PBE predicts that a ScPO4(100) slab [I-4] (film thickness 5.7 Å) has a specific surface energy of 0.4 J m⁻².
PBE gives a neutral Ag-on-In antisite in delafossite AgInO2 [R-3m] (28-atom cell) a total spin magnetic moment of the cell of 2 μ_B and a largest atomic spin magnetic moment of 0.628 μ_B.
PBE gives Ti3Co2NiGe3 [Amm2] a ρ_calc of 7.156 g/cm^3, an average distance from each atom to its closest neighbor of 2.470 angstrom, a lattice parameter a of 3.739 angstrom, a unit-cell edge length b of 10.70 angstrom, a lattice parameter c of 6.241 angstrom and a Ge–neighbour distance averaged over the 9 closest atoms of 2.531 angstrom.
PBE predicts that an oxygen-on-carbon substitution (O_C) in rock-salt TaC [Fm-3m] (substitution level 1/16) has a density of states N(E) averaged over approximately E_F ± 0.4 eV of 0.295 states/eV per atom.
HSE06 predicts that a (001) thin film of PbF2 (ca. 8 Å thick, outermost lead exchanged for cadmium) has a computed E_g of 5.2 eV.
TPSS gives a freestanding sheet of GeBiSbTe4 [R3m] (1 ML) a computed E_g of 0.9 eV. In the lab, bulk GeBiSbTe4 (trigonal, R-3m) shows a band gap of 0.2 eV.
r²SCAN+SOC gives a W3Ge2Si4(100) slab [C2/m] (film thickness 17.9 Å) a computed E_g of 0.0 eV.
PBE+D3(BJ) gives a freestanding sheet of Mo4SSeTe6 [Pm] (2L) an average distance from each atom to its closest neighbor of 2.622 angstrom, a vertical height h between the lowest and highest atoms of 23.45 angstrom and a mean interlayer distance of 13.11 angstrom.
PBEsol gives a Sc2OSSe(11-20) slab [P6_3mc] (film thickness 7.1 Å) a specific surface energy of 0.7 J m⁻².
LDA+SOC gives W3MoSe4Te3S [Pm] (remark: doubtful: it includes the strain energy of another functional's geometry) a ΔH_mix relative to W3MoSe4Te4 (Pm) and W3MoSe4S4 (Pm) of 12.90 meV/atom.
WC gives a Ru2FeSn(110) slab [Fm-3m] (film thickness 6.5 Å) a total magnetic moment per atom of 0.9 Bohr magnetons per atom.
r²SCAN+SOC predicts that a freestanding sheet of ZrTiTe2Se2 (remark: doubtful: it includes the strain energy of another functional's geometry) has an E_f of -1.1 eV per atom.
SevenNet-0 (machine-learned potential) gives a neutral vacant lithium site (Va_Li) in NaLiAsPN4 [I-4] (relative to the pure elements, supercell of 32 atoms) an E_f of 3.2 eV.
optB88-vdW gives a RbAuI3(010) slab [C2/m] (film thickness 11.8 Å) an IP of 6.0 eV.
PBE gives PdPt3Ge2Si2 [Pm] (remark: doubtful: it includes the strain energy of another functional's geometry) a ΔH_mix relative to Pt2GeSi (Pmn21) and Pd2GeSi (Pmn21) of -12.49 meV/atom.
revTPSS gives neutral antisite selenium on the sulfur sublattice (Se_S) (site 2 of 2) in Zn3S2Se [P2_1] (relative to the pure elements, supercell of 24 atoms) (remark: doubtful: it includes the strain energy of another functional's geometry) an E_f of 0.3 eV.
PBE gives c-HfO2 an orientationally averaged electronic relative permittivity ε_r,∞ of 5.257, a directionally averaged long-wavelength refractive index of 2.293 and an optical anisotropy Δn (n_e − n_o) of 0.000. In the lab, HfO2 (phase not stated) shows an electronic permittivity of 4 (refractive index squared) and a refractive index of 1.95 (infrared).
PBE gives a neutral vacant titanium site (Va_Ti) in HfTiSi4 [Amm2] (supercell size: 30 atoms) a density of states N(E) averaged over approximately E_F ± 0.4 eV of 0.247 states/eV per atom.
LDA predicts that a carbon-on-nitrogen substitution (C_N) (site 2 of 4) in alpha-Si3N4 (substitution level 1/16) (remark: doubtful) has a total spin magnetic moment of the cell of 0.500 μ_B and a largest atomic spin magnetic moment of 0.184 μ_B.
LDA predicts that Cd6SeTe5 [Cm] has an E_f of -0.4 eV per atom.
PBEsol predicts that Si3Ge2Sn [P3m1] has a softest optical mode frequency at q = 0 (negative if unstable) of 50.94 cm-1.
LDA gives TaNbCl8 [C2] (remark: doubtful) a hole effective mass (harmonic mean over directions) of 8.551 m0.
PBE predicts that a neutral vacant oxygen site (Va_O) (site 1 of 2) in GeSiO4 [C222_1] (relative to the pure elements, supercell of 24 atoms) has an E_f of 3.8 eV.
PBEsol gives a Hg2SeTe(11-20) slab [R3m] (film thickness 9.0 Å) an E_vac − E_CBM of 4.5 eV.
PBE+D3(BJ) gives a freestanding sheet of WReS4 [Cm] (1 ML) a cleavage energy of 0.6 J m⁻².
PBEsol predicts that a wurtzite ZnSe(10-10) slab (film thickness 3.5 Å) has an IP of 5.7 eV. As measured, ZnSe (F-43m) has an ionisation energy of 6.7 eV (approximate).
HSE06 predicts that a chalcopyrite AgAlS2(110) slab [I-42d] (film thickness 9.9 Å) has a computed E_g of 3.1 eV. Experimentally, bulk AgAlS2 (chalcopyrite, I-42d) has a band gap of 3.13 eV.
PBE gives a barium-on-yttrium substitution (Ba_Y) (site 1 of 3) in Y3LuO6 [R3] (substitution level 1/9) a lattice parameter a of 5.812 angstrom, a lattice parameter c of 15.27 angstrom, an average bond length at the dopant site (6 nearest neighbors) of 2.698 angstrom and an atomic volume change ΔΩ/Ω_0 of 3.032 %.
PBE+D3 predicts that BeGeAsP [I2_12_12_1] has a computed E_g of 0.8 eV.
PBEsol+D3(BJ) gives the (0001) surface of Ti2O3 [R-3c] (4.6 Å film) a computed E_g of 0.0 eV. As measured, bulk Ti2O3 (corundum, R-3c) has a band gap of 0.2 eV (optical conductivity).
WC predicts that a bromine-on-selenium substitution (Br_Se) (next to 2 Pt and 1 Se) in PtPdSe2S2 [P-1] (25% Br substitution) (remark: doubtful) has a total spin magnetic moment of the cell of 0.014 μ_B and a largest atomic spin magnetic moment of 0.007 μ_B.
r2SCAN predicts that a neutral vacant titanium site (Va_Ti) (next to 6 N) in Ti5CN4 [C2/m] (supercell size: 30 atoms) has a density of states N(E) averaged over approximately E_F ± 0.4 eV of 0.299 states/eV per atom.